When ScBiAl₂O₆ [R3, no. 146] is calculated with PBEsol, the unit-cell parameter a is 5.224 Å, the unit cell dimension c is 13.17 Å, the calculated density is 6.462 g/cm³, the ⟨dNN⟩ is 1.955 Å and the mean nearest-neighbour (NN) distance of aluminum for a coordination number of 6 is 1.923 Å. We ran PBEsol on a Se-on-N substitution (Se(N)) in TaNbN [P3m1, no. 156] (1 of 9 replaced) and found that its unit-cell parameter a is 3.132 Å, its unit cell dimension c is 4.891 Å, its mean dopant-site bond length (CN = 6) is 2.448 Å and its ΔV/V (per-atom volumes) is 3.929 %. We ran PBEsol on InGa₂As₃ [P3m1, no. 156] and found that its unit-cell parameter a is 4.114 Å, its unit cell dimension c is 10.11 Å, its calculated density is 5.369 g/cm³, its ⟨dNN⟩ is 2.487 Å and its minimum nearest-neighbour distance is 2.457 Å. We ran PBE on a Ga-on-Ge substitution (Ga(Ge)) (site 2 of 2) in MgZnGe₂O₆ [R3, no. 146] (with 12.5% gallium) and found that its unit-cell parameter a is 5.040 Å, its unit cell dimension c is 13.98 Å, its mean dopant-site bond length (CN = 6) is 2.006 Å and its ΔV/V (per-atom volumes) is 0.330 %. When ordered Ca₀.₅Ba₀.₅S [R-3m, no. 166] is calculated with PBEsol, the unit-cell parameter a is 4.226 Å, the unit cell dimension c is 20.85 Å, the calculated density is 3.732 g/cm³, the ⟨dNN⟩ is 2.943 Å and the minimum nearest-neighbour distance is 2.888 Å. We ran PBE on a (100) film of InBi (about 7 Å thick) and found that its unit-cell parameter a is 4.961 Å, its b is 5.087 Å, its ⟨dNN⟩ is 3.254 Å and its thickness between the outermost atoms is 4.933 Å. When a Cd-on-In substitution (Cd(In)) (next to 2 As and 2 Sb) in In₂Ga₃AlSbAs₅ [Cm, no. 8] (1 of 6 replaced) is calculated with PBEsol, the unit-cell parameter a is 15.55 Å, the b is 4.056 Å, the unit cell dimension c is 9.988 Å, the mean dopant-site bond length (CN = 4) is 2.656 Å and the ΔV/V (per-atom volumes) is -0.887 %. When CsAlBr4 [Pnma] is calculated with PBE, the unit-cell parameter a is 12.63 Å, the b is 7.696 Å and the unit cell dimension c is 10.31 Å. In the lab, it shows a = 12.214, b = 7.53, c = 9.929 Å (293 K, diffraction, on the paper's own axes). We ran PBEsol on a Sn-on-Hf substitution (Sn(Hf)) in rock-salt hafnium(III) nitride (with 6.25% tin) and found that its unit-cell parameter a is 4.515 Å, its mean dopant-site bond length (CN = 6) is 2.296 Å and its ΔV/V (per-atom volumes) is 1.654 %. We ran LDA on GaAlAsSb [P3m1] (under -2% of biaxial strain in the (0001) plane (on the ordered crystal's own axes)) and found that its unit-cell parameter a is 4.034 Å and its unit cell dimension c is 6.883 Å. We ran PBEsol on Ta₂ZnSi [Pmmm, no. 47] and found that its unit-cell parameter a is 2.804 Å, its b is 3.891 Å, its unit cell dimension c is 5.627 Å, its calculated density is 12.32 g/cm³, its ⟨dNN⟩ is 2.773 Å and its mean nearest-neighbour (NN) distance of tantalum for a coordination number of 12 is 2.790 Å. When a Se-on-As substitution (Se(As)) in GaAl₂PAs₂ [I-4m2, no. 119] (with 25% selenium) is calculated with PBE, the unit-cell parameter a is 4.001 Å, the unit cell dimension c is 17.16 Å, the mean dopant-site bond length (CN = 4) is 2.575 Å and the ΔV/V (per-atom volumes) is 1.014 %. When Cd2MnS3 [P3m1] is calculated with PBE (remark: not the ground state), the unit-cell parameter a is 4.123 Å and the unit cell dimension c is 10.05 Å. When Al5InN6 [C2/m] is calculated with PBEsol, the unit-cell parameter a is 5.113 Å, the b is 8.866 Å, the unit cell dimension c is 5.106 Å, the calculated density is 5.079 g/cm³, the ⟨dNN⟩ is 2.007 Å and the lattice angle β of the conventional cell is 109.5 °. We ran PBEsol on Al substituting for C (site 5 of 5) in C5Si [P3m1] (under +0.75% of biaxial strain in the (0001) plane ({111} on the underlying cubic axes), 1 in 45) and found that its unit-cell parameter a is 2.735 Å, its unit cell dimension c is 6.849 Å, its mean dopant-site bond length (CN = 3) is 1.878 Å and its ΔV/V (per-atom volumes) is 1.562 %. When manganese bismuthide (MnBi) [P6₃/mmc, no. 194] is calculated with PBE, the unit-cell parameter a is 4.314 Å, the unit cell dimension c is 5.749 Å, the calculated density is 9.457 g/cm³, the ⟨dNN⟩ is 2.875 Å and the minimum nearest-neighbour distance is 2.875 Å. As measured, MnBi (P63/mmc) has a = 4.3, c = 6.12 Å (NiAs type) and a density of 9040 kg/m³ (NiAs type). When Ti₃NbCo₈ [P-4m2, no. 115] is calculated with PBEsol, the unit-cell parameter a is 4.656 Å, the unit cell dimension c is 6.586 Å, the calculated density is 8.232 g/cm³, the ⟨dNN⟩ is 2.452 Å and the mean nearest-neighbour (NN) distance of niobium for a coordination number of 16 is 2.767 Å. We ran r²SCAN on YTiAl₂O₆ [R3, no. 146] and found that its unit-cell parameter a is 5.167 Å and its unit cell dimension c is 13.33 Å. When Co substituting for Fe (next to 1 Fe and 7 Mn) in Mn3Fe4 [R-3m] (6.25% Co) is calculated with PBEsol, the unit-cell parameter a is 3.930 Å, the unit cell dimension c is 16.79 Å, the mean dopant-site bond length (CN = 8) is 2.414 Å and the ΔV/V (per-atom volumes) is 0.111 %. We ran PBE on MgZnRh₄O₈ [F-43m, no. 216] and found that its unit-cell parameter a is 8.620 Å. When a P-on-S substitution (P(S)) (site 1 of 4) in CdZn₂S₂Te [P3m1, no. 156] (1 of 12 replaced) is calculated with PBEsol, the unit-cell parameter a is 4.011 Å, the unit cell dimension c is 20.23 Å, the mean dopant-site bond length (CN = 4) is 2.405 Å and the ΔV/V (per-atom volumes) is -0.752 %. When CsCl-type CoFe is calculated with PBEsol, the unit-cell parameter a is 2.799 Å, the calculated density is 8.691 g/cm³, the ⟨dNN⟩ is 2.424 Å and the minimum nearest-neighbour distance is 2.424 Å. Experiment gives CoFe (Pm-3m) a = 2.86 Å (wairauite) and a density of 8.23 g/cm³ (wairauite, calculated from X-ray cell). We ran PBE+D3(BJ) on an I-on-Te substitution (I(Te)) in MoSTe [P-3m1, no. 164] (12.5% I-doped, at a (0001) biaxial strain of -0.8% (ordered structure's axes)) and found that its unit-cell parameter a is 3.292 Å, its unit cell dimension c is 12.97 Å and its ΔV/V (per-atom volumes) is 0.224 %. We ran PBE on Sc3AlN4 [I4/mmm] and found that its unit-cell parameter a is 4.456 Å and its unit cell dimension c is 8.773 Å.